Calculated properties

Compound, Space group, Case, Functional, Remark, Result, experiment
CdZnGa4O8, F-43m, -, GFN1-xTB (tight binding), -, longitudinal acoustic velocity (polycrystalline average) 4.676 km s⁻¹; polycrystalline shear wave velocity 2.281 km s⁻¹; Debye temperature ΘD from the average sound velocity 334.3 K, -
gamma-LiBO2, -, -1% uniaxial strain parallel to [001], PBEsol, -, unit cell dimension a 4.207 Å; length of lattice vector c 6.466 Å; mass per unit volume 2.888 g/cm³; mean nearest-neighbour distance 1.602 Å; shortest O nearest-neighbour distance 1.485 Å; largest O–ligand distance in the first coordination shell 1.485 Å, "unstrained LiBO2 (I-42d): a = 4.196, c = 6.511 Å (X-ray diffraction); unstrained LiBO2 (phase not stated): density 2.18 g/cm³ (298 K, monoclinic)"
GeSn2N4, "P21/m, #11", -, PBE, -, mass per unit volume 5.556 g/cm³; mean nearest-neighbour distance 1.939 Å; unit cell dimension a 8.627 Å; unit cell dimension b 3.344 Å; length of lattice vector c 8.694 Å; β (conventional cell) 119.2 °, -
HfTiSiGe, "Pmmm, #47", -, PBEsol, -, enthalpy of formation -0.52 eV atom⁻¹, -
Ag2CO3, "C2/m, #12", using the Na2CO3 cell parameters, PBEsol, without LO-TO splitting, highest-frequency Γ mode without LO–TO splitting 1398 cm-1, -
Ca2N, R-3m, at 3 GPa, LDA, -, electronic density of states near the Fermi level (within about 0.2 eV) 0.324 states/eV per atom; mean carrier speed at the Fermi energy 4.268 10⁵ m/s, -
CaLaAlO4, I4mm, -, PBE, -, volume per atom 12.3 Å3/atom, -
PbAg2PI, "P3m1, #156", -, rev-vdW-DF2, -, mass per unit volume 7.264 g/cm³; mean nearest-neighbour distance 2.680 Å; unit cell dimension a 4.365 Å; length of lattice vector c 8.047 Å; average of the 7 shortest interatomic distances from the P site 2.709 Å, -
MoWSe6, P4mm, -, PBE, -, lowest zone-centre optic mode frequency (negative when imaginary) -86.85 cm-1, -
SnSe, -, "two-dimensional crystal, isotropic in-plane strain of -1%", r2SCAN, doubtful: it relaxed to a cell whose proportions differ from the given one's by over 8%, CBM depth below vacuum 3.27 eV, -
epsilon-NbN, "P63/mmc, #194", initial space group P63/mmc, WC, doubtful: it includes the strain energy of another functional's geometry, energy per atom referenced to the WC-type structure 185.6 meV per atom, -
C40 TaGe2, -, -, r2SCAN, -, calculated bandgap 0.00 eV, "band gap 0 eV (C40, a metal, no gap)"
CuTi, "P-6m2, #187", "ε_biax = -2.4% in the (0001) plane, all other strains zero", r2SCAN, -, electronic density of states near the Fermi level (within about 0.2 eV) 0.916 states/eV per atom; mean carrier speed at the Fermi energy 3.391 10⁵ m/s, -
In2O3, "R3m, #160", -, HSE06@PBE, -, calculated Eg (direct) 2.216 eV, "In2O3 (cubic, Ia-3): band gap 2.8 eV (direct)"
WTaCSi, "C2/m, #12", -1.2% (001) biaxial strain, PBEsol, -, electronic density of states near the Fermi level (within about 0.2 eV) 0.390 states/eV per atom; E_strain 6.169 meV per atom; mean in-plane stress (negative in compression) -6.454 GPa, -
GaSe, -, two-dimensional crystal, LDA, -, in-plane ⟨Y2D⟩ 73.19 N/m, -
ZrHfSe4, "Cmmm, #65", -, PBEsol, -, mass per unit volume 6.335 g/cm³; mean nearest-neighbour distance 2.614 Å; unit cell dimension a 9.018 Å; unit cell dimension b 9.026 Å; length of lattice vector c 3.771 Å; closest interatomic contact involving zirconium 2.625 Å, -
ZrSe2, "P-3m1, #164", at 2 GPa, PBE+D3(BJ), doubtful, electronic density of states near the Fermi level (within about 0.2 eV) 0.103 states/eV per atom, -
Sn5SeTe4, "C2/m, #12", -, LDA, doubtful: it includes the strain energy of another functional's geometry, enthalpy of formation -0.28 eV atom⁻¹, -
SnNiCoSi, "P4mm, #99", -, PET-OMat-S (machine-learned potential), -, enthalpy of formation -0.11 eV atom⁻¹, -
tetragonal Ruddlesden-Popper Sr3Hf2O7, I4/mmm, at 1.5 GPa, PBEsol, -, electron effective mass 0.48 m0, -
TiZrO4, "I-4m2, #119", -1.2% uniaxial strain parallel to [110], PBEsol, -, volume per atom 12.7 Å3/atom, -
MnGe4Se2Te3, "I4mm, #107", +2% uniaxial strain parallel to [001], SevenNet-l3i5 (machine-learned potential), -, E_strain 1.392 meV per atom; axial stress under uniaxial loading (tensile positive) 0.852 GPa, -
In2PAs, "Pm, #6", -, GFN1-xTB (tight binding), -, G_VRH 18.77 GPa; aggregate Young's modulus Y (VRH) 51.00 GPa; Hill-averaged Poisson ratio 0.358; calculated Vickers hardness (empirical relation) 2.834 GPa; longitudinal acoustic velocity (polycrystalline average) 4.079 km s⁻¹; polycrystalline shear wave velocity 1.916 km s⁻¹, -
Hf3ZrO8, P-4m2, +0.5% uniaxial strain along [100], PBE, -, volume per atom 11.3 Å3/atom, -
half-Heusler CoTiSb, -, +2.4% uniaxial strain parallel to [110], LAK, -, volume per atom 17.5 Å3/atom, -
BaSi2, "P6/mmm, #191", -, rSCAN, doubtful: it includes the strain energy of another functional's geometry, relative energy vs. the Pnma polymorph 62.49 meV per atom, -
wurtzite GaAs, P63mc, -, revPBE, -, volume per atom 24.5 Å3/atom, GaAs (F-43m): volume 22.59 Å³/atom (diffraction)
Sc2GaAlO6, P-6m2, -, MACE-MPA-0 (machine-learned potential), -, enthalpy of formation -3.13 eV atom⁻¹, -
NbTiN2, "Pmm2, #25", -, rSCAN, -, enthalpy of formation -1.49 eV atom⁻¹, -
AgLiGeS3, "P21, #4", +2% (001) biaxial strain, PET-OMat-S (machine-learned potential), -, volume per atom 22.3 Å3/atom, -
MoW2Nb, "Pm, #6", -, PBE, -, calculated bandgap 0.00 eV, -